First-principles data

Within HSE06, the (100) surface plane of tetragonal Ag2Pd5La [I4/mmm, No. 139] (6.2 Å thick film) is found to have a density of states within about 0.2 eV of the Fermi level of 0.207 states/eV per atom.
A neutral Se antisite on the Zr site (next to 1 S, 4 Se and 1 Te) in a sheet of Zr3S2Se3Te (27-site supercell) was studied in PBEsol, where its calculated gap between filled and empty levels equals 0.052 eV.
Within TM, a neutral Te-site vacancy (next to 3 Hg and 1 Zn) in trigonal Zn2HgMgTe4 [P3m1, No. 156] (32-atom cell, μ_i = μ_i(pure element)) (remark: doubtful: it includes the strain energy of another functional's geometry) is found to have a formation energy of 1.80 eV.
The (110) surface plane of monoclinic AgLa3O6 [P2/m, No. 10] (9.5 Å thick film) was studied in r2SCAN+D3(BJ)-ATM, where its electron affinity equals 4.15 eV.
orthorhombic CaCs2ClI3 [Immm, No. 71] was studied in r²SCAN, where its volume equals 46.6 Å³/atom.
As at the S position (site 3 of 3) in monoclinic Sn4S3Se3Te2 [Pm, No. 6] (1 in every 6 substituted) was studied in HSE12s, where its density of states within about 0.4 eV of the Fermi level equals 0.158 states/eV per atom.
hexagonal PdMg3 [P63/mmc, No. 194] was studied in HSE06, where its calculated band gap equals 0.00 eV.
The (11-20) surface plane of trigonal BaSbAsO6 [P312, No. 149] (5.1 Å thick film) was studied in LDA, where its ionization energy equals 7.01 eV.
rhombohedral Hf2CSb [R-3m, No. 166] was studied in PET-MAD-S 1.6 (machine-learned potential), where its volume equals 17.3 Å³/atom.
The (110) surface plane of tetragonal GaIn3Mg4 [P4/mmm, No. 123] (6.8 Å thick film) was studied in PBEsol, where its calculated band gap equals 0.00 eV.
The (010) surface plane of monoclinic AuRbSeS2 [C2/c, No. 15] (12.4 Å thick film) was studied in sX-LDA, where its calculated band gap equals 2.22 eV.
The (11-20) surface plane of hexagonal CoFe2 [P-6m2, No. 187] (7.3 Å thick film) was studied in PBEsol (remark: doubtful: the cells may differ in a second way, such as a distortion that only some of them made, so their differences needn't come from the stated change), where its density of states within about 0.2 eV of the Fermi level equals 1.410 states/eV per atom, its spin polarisation near the Fermi level equals -23.35 % and its largest spin moment on one atom equals 2.878 μB.
Within PBEsol, orthorhombic Al5GaLa2 [Amm2, No. 38] is found to have a formation energy of -0.48 eV/atom.
Within HSE06, Ga at the B position in hexagonal Tl3BO3 (thallium(I) orthoborate) [P63/m, No. 176] (1 in every 4 substituted) (remark: doubtful: it includes the strain energy of another functional's geometry) is found to have a substitution energy of 2.72 eV.
Sb at the Cu position in orthorhombic PtCuCaO4 [Imma, No. 74] (1 in every 4 substituted) was studied in r²SCAN (remark: doubtful: the moment doesn't fit the electron count, so bands are partly filled on this k-mesh), where its net spin moment of the cell equals 1.577 μB and its largest spin moment on one atom equals 0.603 μB.
Hf substituting for Ti in Rb2Cu2TiS4 [P42/mcm] (1 in 4) was studied in HISS, where its calculated widest gap near the Fermi level equals 3.095 eV and its calculated gap between filled and empty levels equals 3.095 eV. Experiment gives undoped Rb2Cu2TiS4 (P42/mcm) a band gap of 2.19 eV (optical absorption).
Within HSE06, the (10-11) surface plane of rhombohedral Sn4AuNi2 [R-3m, No. 166] (3.6 Å thick film) (remark: doubtful: it includes the strain energy of another functional's geometry) is found to have a surface energy of 0.80 J/m2.
A neutral O-site vacancy in tausonite (strontium titanium oxide) (40-site supercell) was studied in PBEsol, where its calculated widest gap near the Fermi level equals 2.085 eV and its calculated gap between filled and empty levels equals 0.000 eV. Measurements on undoped SrTiO3 (perovskite, Pm-3m) find a band gap of 3.3 eV.
tetragonal GaPd5Y [P4/mmm, No. 123] was studied in optPBE-vdW, where its density of states within about 0.4 eV of the Fermi level equals 0.424 states/eV per atom.
Within r2SCAN+D3(BJ)+SOC, the (010) surface of Mg4La2PtPd [Amm2] (10.7 Å film) is found to have a density of states within about 0.2 eV of the Fermi level of 0.693 states/eV per atom.
A neutral Sn-site vacancy (next to 4 S and 2 Se) in a sheet of SnSSe (24-site supercell) was studied in PBEsol, where its ionization energy equals 5.76 eV.
tetragonal PtPdFe2Hf4Sb4 [I-4, No. 82] was studied in HSE06, where its density equals 11.40 g/cm³, its mean distance to the nearest neighbour equals 2.637 Å, its lattice constant a equals 6.194 Å, its lattice constant c equals 12.25 Å, its mean distance from Pt to its 8 nearest neighbours equals 2.730 Å and its mean distance from Pd to its 8 nearest neighbours equals 2.722 Å.
Within HSE06, orthorhombic SnAg2Te3 [Fdd2, No. 43] (remark: doubtful: it includes the strain energy of another functional's geometry) is found to have a formation energy of -0.21 eV/atom.
The (11-20) surface plane of rhombohedral NiRhTi2Sb2 [R3m, No. 160] (10.5 Å thick film) was studied in LDA (remark: doubtful), where its work function equals 4.24 eV.